Computed values

monoclinic Hg3Ga3Sb2AsTe3 (No. 8)
functional: MACE-MPA-0 (machine-learned potential)
polycrystalline transverse sound velocity: 1.645 km/s
Debye temperature (elastic): 172.2 K

GaAlPSb (Pmm2)
functional: PBEsol
polycrystalline transverse sound velocity: 2.954 km/s
Debye temperature (elastic): 337.5 K

monoclinic Y4PbGe7 (No. 8)
functional: PBEsol
polycrystalline transverse sound velocity: 2.469 km/s
Debye temperature (elastic): 293.7 K

monoclinic Rb2AuCuSe2 (No. 12)
functional: PBEsol
polycrystalline transverse sound velocity: 1.188 km/s
Debye temperature (elastic): 122.9 K

tetragonal Ni4MgIn5Sn2 (No. 111)
functional: PET-OMat-S (machine-learned potential)
polycrystalline transverse sound velocity: 2.078 km/s
Debye temperature (elastic): 254.9 K

tetragonal GdAgO (No. 129)
functional: PBEsol
polycrystalline transverse sound velocity: 1.880 km/s
Debye temperature (elastic): 237.8 K

monoclinic Sr2CaWO6 (No. 12)
functional: PBEsol
polycrystalline transverse sound velocity: 2.980 km/s
Debye temperature (elastic): 414.9 K

InAlSb2 (Pmm2)
functional: PBEsol
polycrystalline transverse sound velocity: 2.209 km/s
Debye temperature (elastic): 231.3 K

HfZr2As4 (I-42d)
functional: PET-OMAD-S (machine-learned potential)
polycrystalline transverse sound velocity: 2.729 km/s
Debye temperature (elastic): 340.5 K

triclinic Zn2Ge2P2SbAs (No. 1)
functional: PET-OMat-S (machine-learned potential)
polycrystalline transverse sound velocity: 2.821 km/s
Debye temperature (elastic): 326.1 K

hexagonal La2YScO6 (No. 187)
functional: LDA
polycrystalline transverse sound velocity: 2.991 km/s
Debye temperature (elastic): 375.7 K

LiTl4Br3I2 (C2/m)
functional: HSE06
polycrystalline transverse sound velocity: 0.973 km/s
Debye temperature (elastic): 95.04 K

monoclinic Lu3Pd6AgAu2 (No. 12)
functional: PET-OMat-S (machine-learned potential)
polycrystalline transverse sound velocity: 1.987 km/s
Debye temperature (elastic): 255.3 K

orthorhombic ordered Ta0.5Nb0.5 (No. 65)
functional: r2SCAN
polycrystalline transverse sound velocity: 1.977 km/s
Debye temperature (elastic): 253.2 K
experiment: Ta0.5Nb0.5 (alloy, Im-3m): Debye temperature = 239 K (calorimetric, T³ term of normal-state heat capacity)

SnGe2SiO8 (C2/m)
functional: PBEsol
polycrystalline transverse sound velocity: 4.679 km/s
Debye temperature (elastic): 727.4 K

monoclinic Zn7S4TeSe2 (No. 8)
functional: PBEsol
polycrystalline transverse sound velocity: 2.521 km/s
Debye temperature (elastic): 303.2 K

orthorhombic In3BP4 (No. 25)
functional: PBEsol
polycrystalline transverse sound velocity: 2.896 km/s
Debye temperature (elastic): 347.1 K

SiAsN (P213)
functional: PET-OMAD-S (machine-learned potential)
polycrystalline transverse sound velocity: 4.034 km/s
Debye temperature (elastic): 582.0 K

triclinic Cs3KLi4O4 (No. 1)
functional: PBEsol
polycrystalline transverse sound velocity: 1.184 km/s
Debye temperature (elastic): 136.8 K

V6Mo3TiCr2 (Immm)
functional: PET-OMat-S (machine-learned potential)
polycrystalline transverse sound velocity: 2.067 km/s
Debye temperature (elastic): 290.7 K

orthorhombic TaVGa2 (No. 38)
functional: PBEsol
polycrystalline transverse sound velocity: 2.260 km/s
Debye temperature (elastic): 306.4 K

Al2HF5 (C2)
functional: PBEsol
polycrystalline transverse sound velocity: 4.384 km/s
Debye temperature (elastic): 640.9 K

GeSi3 (Fmm2)
functional: r2SCAN
polycrystalline transverse sound velocity: 4.107 km/s
Debye temperature (elastic): 485.4 K

tetragonal Sr2Ag2NiO2Se2 (No. 139)
functional: PBEsol
polycrystalline transverse sound velocity: 2.231 km/s
Debye temperature (elastic): 286.6 K

trigonal Sc2MnRu2Sn (No. 164)
functional: HSE06
polycrystalline transverse sound velocity: 3.334 km/s
Debye temperature (elastic): 429.3 K

cubic CsRbNaAlH6 (No. 216)
functional: SevenNet-0 (machine-learned potential)
polycrystalline transverse sound velocity: 1.916 km/s
Debye temperature (elastic): 254.8 K

monoclinic ordered Cs0.5Rb0.5Br2 (No. 12)
functional: PBEsol
polycrystalline transverse sound velocity: 0.951 km/s
Debye temperature (elastic): 91.49 K

trigonal Cu3Co4Ge2 (No. 164)
functional: PBEsol
polycrystalline transverse sound velocity: 2.737 km/s
Debye temperature (elastic): 409.8 K

triclinic RbCdIrBrCl5 (No. 1)
functional: HISS
polycrystalline transverse sound velocity: 1.370 km/s
Debye temperature (elastic): 146.1 K

tetragonal ordered Ga0.5Al0.5Sb (No. 122)
functional: PET-OMAD-S (machine-learned potential)
polycrystalline transverse sound velocity: 2.395 km/s
Debye temperature (elastic): 258.3 K

BaSrAg4S4 (C2/m)
functional: PET-OMAD-S (machine-learned potential)
polycrystalline transverse sound velocity: 1.855 km/s
Debye temperature (elastic): 221.1 K

cubic CdPb3Se4 (No. 221)
functional: HSE06
polycrystalline transverse sound velocity: 1.905 km/s
Debye temperature (elastic): 208.2 K